Calculated properties

formula	symmetry	measured	theory	remark	result
KPb2Br5	I4/mcm	-	r2SCAN + spin-orbit coupling	-	spin splitting of the valence band 0.00 meV; k-linear spin-splitting coefficient of the valence band 0.00 eV Å; conduction-electron spin splitting 0.00 meV; spin-splitting parameter α of the conduction band 0.00 eV Å
Sr2InBi5	I4/mmm	-	r2SCAN+rVV10	metallic, and in good metals electrons carry most of the heat	Pugh's ratio B/G 3.62; compressional wave velocity 2.63 km s⁻¹; S-wave velocity VS 1.18 km s⁻¹; average sound speed v_avg 1.33 km s⁻¹; ΘD 126 K; κL,min 0.28 W m-1 K-1
CaCl2-type CaBr2	Pnnm	-	r2SCAN+rVV10	-	mh* along b 2.0 m_0; a-axis hole mass mh,a 2.2 m_0; hole effective mass along the c axis 2.9 m_0
tetragonal spinel LiZnNbO4	P4322	-	r²SCAN	-	ab-plane effective electron mass 1.2 m_0; c-axis electron effective mass 0.87 m_0
Nb2V3W2	C2/m	-	r²SCAN	-	Re εr at 633 nm wavelength -3.3; absorptive part ε2 of the complex permittivity for 633 nm light 26
MgWO4	C2/c	MgWO4 (wolframite, monoclinic, P2/c): band gap 4.06 eV	HSE06	-	calculated bandgap energy 5.32 eV
Mg3Au4In	P4/mmm	-	r²SCAN	-	worst-axis ρ0λ 11.0 ×10⁻¹⁶ Ω m²
Sr2Te3O8	C2/c	-	r2SCAN shifted to the HSE06 gap	-	direct absorption edge (α = 1 μm⁻¹) 5.03 eV; calculated E_onset − Eg 0.00 eV; direct absorption edge (α = 10 μm⁻¹) 5.30 eV; direct optical absorption coefficient α at λ = 589 nm 0.00 per μm; ideal PCE at 0.5 μm absorber thickness (direct transitions only) 0.0 %